tetragonal NaYW2O8 (space group I-4) by DFT-PBEsol (remark: without LO-TO splitting) → top zone-centre optical mode 904 cm^-1
InGa2AlP4 (space group P-42m) by MACE-MPA-0 (machine-learned potential) (remark: without LO-TO splitting) → top zone-centre optical mode 396 cm^-1
orthorhombic Sc5AlN6 (space group Pmmm) by DFT-PBEsol (remark: without LO-TO splitting) → top zone-centre optical mode 689 cm^-1
Sc2NiTl (space group P4/mmm) by DFT-PBEsol (remark: without LO-TO splitting) → top zone-centre optical mode 257 cm^-1
cubic NiAu7 (space group Fm-3m) by EAM (force field) (remark: without LO-TO splitting) → top zone-centre optical mode 137 cm^-1
orthorhombic WTiMo2C4 (space group Pmm2) by SevenNet-0 (machine-learned potential) (remark: without LO-TO splitting) → top zone-centre optical mode 656 cm^-1
tetragonal Zr2FeHg (space group P4/mmm) by PET-OMat-S (machine-learned potential) (remark: without LO-TO splitting) → top zone-centre optical mode 198 cm^-1
MgBe5S2Te4 (space group P3m1) by DFT-PBEsol (remark: without LO-TO splitting) → top zone-centre optical mode 605 cm^-1
trigonal GaAl2As3 (space group P3m1), -2% biaxial strain in the (10-10) plane by DFT-r2SCAN (remark: without LO-TO splitting) → top zone-centre optical mode 392 cm^-1
orthorhombic La3NAs2 (space group Immm) by DFT-HSE06 (remark: without LO-TO splitting) → top zone-centre optical mode 280 cm^-1
tetragonal Zn2SnSiAs4 (space group I-42m), +0.8% biaxial strain in the (001) plane by DFT-PBEsol (remark: without LO-TO splitting) → top zone-centre optical mode 395 cm^-1
monoclinic NaGaAs (space group C2/m), -1% biaxial strain in the (001) plane by DFT-HSE06 (remark: without LO-TO splitting) → top zone-centre optical mode 271 cm^-1
tetragonal NaCuHgSnSe4 (space group I-4) by SevenNet-0 (machine-learned potential) (remark: without LO-TO splitting) → top zone-centre optical mode 196 cm^-1
cubic SrCaAuSb (space group F-43m) by DFT-HSE06 (remark: without LO-TO splitting) → top zone-centre optical mode 149 cm^-1
rhombohedral Ge4SnSSe4 (space group R3m) by DFT-r2SCAN (remark: without LO-TO splitting) → top zone-centre optical mode 257 cm^-1
rhombohedral Ga3AlPAs3 (space group R3m) by DFT-PBEsol (remark: without LO-TO splitting) → top zone-centre optical mode 376 cm^-1
tetragonal Ta5Fe (space group P4/mmm), -2.4% biaxial strain in the (100) plane by DFT-HSE06 (remark: without LO-TO splitting) → top zone-centre optical mode 240 cm^-1
hexagonal MnCoGe (space group P6_3/mmc), +2.4% biaxial strain in the (10-10) plane, other dimensions held by DFT-HSE06 (remark: without LO-TO splitting) → top zone-centre optical mode 241 cm^-1
Tl2GeClBr3 (space group Immm) by MACE-MPA-0 (machine-learned potential) (remark: without LO-TO splitting) → top zone-centre optical mode 128 cm^-1
cubic VMn3 (space group Pm-3m) by DFT-HSE06 (remark: without LO-TO splitting) → top zone-centre optical mode 367 cm^-1
tetragonal platinum(II) sulfide, -1% uniaxial strain along [100] by GFN1-xTB (tight binding) (remark: without LO-TO splitting) → top zone-centre optical mode 370 cm^-1
monoclinic Rb2LaBiS4 (space group P2/m), at 4 GPa by PET-OMat-S (machine-learned potential) (remark: without LO-TO splitting) → top zone-centre optical mode 268 cm^-1
trigonal MgSnTeO6 (space group P312) by DFT-r2SCAN (remark: without LO-TO splitting) → top zone-centre optical mode 680 cm^-1
CuAu-ordered copper gallium diselenide by BEEF-vdW (remark: without LO-TO splitting) → top zone-centre optical mode 249 cm^-1; vs measured: CuGaSe2 (I-42d): highest zone-centre phonon = 257 cm⁻¹ (polarised infrared reflectivity)
rhombohedral MgCdZn2S4 (space group R3m) by DFT (LDA) (remark: without LO-TO splitting) → top zone-centre optical mode 398 cm^-1
tetragonal ZrPd2 (space group I4/mmm), on the lattice of TiPd2 by DFT-HSE06 (remark: without LO-TO splitting) → top zone-centre optical mode 211 cm^-1
Mg2Cd3S3Te2 (space group R3m), -1.6% uniaxial strain along [11-20] by DFT-r2SCAN (remark: without LO-TO splitting) → top zone-centre optical mode 369 cm^-1
MgCd4S2Se3 (space group Imm2), +1.5% biaxial strain in the (001) plane by DFT-PBEsol (remark: without LO-TO splitting) → top zone-centre optical mode 324 cm^-1
tetragonal Ti2WRh3 (space group P4/mmm) by SevenNet-l3i5 (machine-learned potential) (remark: without LO-TO splitting) → top zone-centre optical mode 252 cm^-1
tetragonal MoZnAl2 (space group I-4m2) by DFT-HSE06 (remark: without LO-TO splitting) → top zone-centre optical mode 360 cm^-1
Ge2TeSe4S2 (space group C2), -1% uniaxial strain along [010] by r2SCAN+rVV10 (remark: without LO-TO splitting) → top zone-centre optical mode 322 cm^-1
monoclinic MgAu2Al (space group Cm) by DFT-PBEsol (remark: without LO-TO splitting) → top zone-centre optical mode 312 cm^-1